crystal; symmetry; case; theory; remark; calculated band gap [eV]; experiment
cubic BSb; -; -; HSE06@PBE; -; 1.23; -
wurtzite ZnTe; -; at 1.5 gigapascals; GLLB-SC; -; 2.30; ZnTe (P63mc): band gap 2.3 eV (nanostructure, micro-photoluminescence of single nanowires at room temperature)
AlPt5P; P4/mmm, #123; keeping the Pt5InP lattice; PBEsol; -; 0.00; -
cubic Rb2Se; -; (001) in-plane biaxial strain of -2.25%; PBEsol; -; 1.84; -
ZnSiN2; R3m; +1.5% biaxial strain in the (11-20) plane; PBEsol; -; 0.58; -
vacancy-ordered double perovskite PbCs2Cl6; -; -; HSE06@PBE; -; 2.57; -
half-Heusler ZnLiN; -; at 10 gigapascals; LDA; -; 1.25; ZnLiN (F-43m) at ambient pressure: band gap 1.91 eV (at an unstated temperature)
NaCl-type SrS; -; -; HSE06@PBE; -; 3.49; band gap 4.1 eV (298 K)
ScGaN2; P3m1; +3% biaxial strain in the (0001) plane; HSE06; -; 2.66; -
NaCl-type BaTe; -; -; GW (G0W0@PBE); -; 2.48; -
SrCaPd4P4; Cmmm; -; AM05; -; 0.00; -
CsNaCl2; P4/mmm; -; LDA; -; 3.46; -
Au2Ba; P6/mmm, #191; (10-10) in-plane biaxial strain of -1%; r²SCAN; -; 0.00; -
ZnMgSSe; Pmm2, #25; (010) in-plane biaxial strain of +0.8%; HSE06@PBE; -; 3.09; -
ordered AlSb0.5P0.5; P-4m2, #115; -; PBE+D3(BJ); -; 0.63; -
Al2AsSb; P-4m2; +1.5% biaxial strain in the (001) plane, other dimensions held; HSE06; -; 1.30; -
hexagonal diamond Si; P63/mmc, #194; -; GW (G0W0@PBE); -; 0.97; band gap 1.2 eV (4-layer polytype, optical transmission)
PtS; P42/mmc, #131; uniaxial ε_[001] = +3%, ε⊥ = 0; GFN1-xTB (tight binding); doubtful: it relaxed to a cell whose proportions differ from the given one's by over 8%; 0.00; unstrained PtS (tetragonal, B17, P42/mmc): optical gap 0.8 eV (polycrystal)
CuAu-ordered Ga0.5Al0.5As; -; under uniaxial strain of +0.8% in the [001] direction; PBE; -; 1.03; -
ScInN2; P4/mmm; +5.4% shear strain between [001] and [110]; LDA; -; 0.40; -
ordered K0.5Na0.5F; P4/mmm, #123; -; PBE0@PBE; -; 8.60; -
Bi2Mg3; P-3m1, #164; keeping the Mg3Sb2 lattice; LDA; -; 0.00; Bi2Mg3 (amorphous): band gap 0.15 eV (film)
hexagonal close-packed Os; -; (0001) in-plane biaxial strain of -1.6%; PBEsol+SOC; -; 0.00; unstrained Os (P63/mmc): band gap 0 eV (a metal, no gap)
ordered In0.5Al0.5Sb; P3m1, #156; -; GW (G0W0@PBE); -; 1.02; -